crystal	symmetry	system	theory	remark	result	measured
alpha-Bi2SeO5	-	(100) plane strained biaxially by +1.6%	RS-DDH	-	calculated bandgap 4.42 eV	-
trigonal InSiCN	P3m1, no. 156	-	DFT (PBEsol)	-	reciprocal of the direction-averaged inverse hole effective mass 0.530 mₑ; Voigt–Reuss–Hill shear modulus 98.75 GPa; Young's modulus (Voigt–Reuss–Hill average) 248.6 GPa; c11 310.5 GPa; c12 96.31 GPa	-
O1-NiO2	P-3m1	-	HSE06+D3(BJ)	-	calculated bandgap 2.35 eV	-
Ni8SnGe	C2/m	-	rVV10	doubtful	N(E) within ~0.2 eV of EF 1.064 states/eV per atom	-
InAlN2	R-3m	at 3 GPa	PET-OMat-S (machine-learned potential)	-	average κL at room temperature 10.02 W/(m K); κph(300 K) perpendicular to the c axis 9.996 W/(m K); lattice thermal conductivity in the c direction at room temperature 10.07 W/(m K); lattice thermal conductivity (κxx + κyy + κzz)/3 at room temperature with one isotope per element 10.03 W/(m K)	-
orthorhombic Hg3STe2	Imm2, no. 44	lattice fixed to that of Cd3STe2	PET-OMAD-S (machine-learned potential)	-	softest optical mode frequency at q = 0 (negative if unstable) 11.23 cm^-1	-
monoclinic hafnium niobium molybdenum carbide Hf4NbMoC6	C2/m, no. 12	-	optB88-vdW	-	calculated bandgap 0.00 eV	-
monoclinic Sn4S7Te	Pm, no. 6	-	vdW-DF3-opt1	-	calculated bandgap 0.00 eV	-
Hf2SSe2Te	P3m1	+1.5% uniaxial strain along [11-20]	BEEF-vdW	-	N(E) within ~0.2 eV of EF 0.217 states/eV per atom; ΔE vs. the undeformed cell 1.472 meV/atom; axial stress under uniaxial loading (tensile positive) 1.265 GPa	-
tetragonal Ba-La-Au compound Ba2LaAu	P4/mmm, no. 123	-	AM05	-	N(E) within ~0.2 eV of EF 1.441 states/eV per atom; mean carrier speed at the Fermi energy 2.988 10⁵ m/s	-
monoclinic Ba2SrIn2As3P	Cm, no. 8	-	PET-MAD-S 1.6 (machine-learned potential)	-	volume per atom 29.8 Å³ per atom	-
orthorhombic Pb4Ge3Si3	Imm2, no. 44	-	HISS	-	calculated bandgap 0.00 eV	-
rhombohedral titanium vanadium carbide TiV2C2	R-3m, no. 166	-	hybrid DFT (HSE06)	-	softest optical mode frequency at q = 0 (negative if unstable) 159.1 cm^-1	-
Ta3Ru4Al	Cmmm	-	DFT (r2SCAN)	-	volume per atom 15.1 Å³ per atom	-
rhombohedral Al6GaP3As4	R3m, no. 160	-	DFT (PBEsol)	-	volume per atom 21.8 Å³ per atom	-
Zr3SSe3Te2	P3m1	-	r2SCAN+D3(BJ)	-	softest optical mode frequency at q = 0 (negative if unstable) 19.27 cm^-1	-
tetragonal W-Ni-Ag compound WNi2Ag	P4/mmm, no. 123	-	r2SCAN+rVV10	-	resistivity–mean free path product in the basal plane 8.241 10⁻¹⁶ Ω m²; ρ0 × λ (∥ c) 10.50 10⁻¹⁶ Ω m²	-
orthorhombic AgAu2PSe4	I222, no. 23	pressure: 1.5 GPa	evGW0@r2SCAN	-	calculated bandgap 1.79 eV	-
rhombohedral hafnium selenide HfSe2	R-3m, no. 166	-	evGW0@PBEsol	-	calculated direct gap Eg,dir 2.533 eV	HfSe2 (1T, P-3m1): smallest direct gap 2.02 eV (reflectivity)
tetragonal Ba-Au-Zn-Ga compound BaAuZn2Ga	I4mm, no. 107	-	DFT (r2SCAN)	-	volume per atom 22.2 Å³ per atom	-
Ruddlesden-Popper Ba2ZrO4	-	-	RS-DDH	-	calculated direct gap Eg,dir 5.480 eV	-
orthorhombic SrSnSSe	Pmm2, no. 25	-	AFQMC	-	atomization energy per atom 4.114 eV atom⁻¹	-
ZrAuAg2	I-4m2	-	PET-OMAD-S (machine-learned potential)	-	K0 129 GPa	-
rhombohedral Ag-Sn compound AgSn2	R-3m, no. 166	-	LDA+SOC	-	formation energy per atom 0.00 eV atom⁻¹	-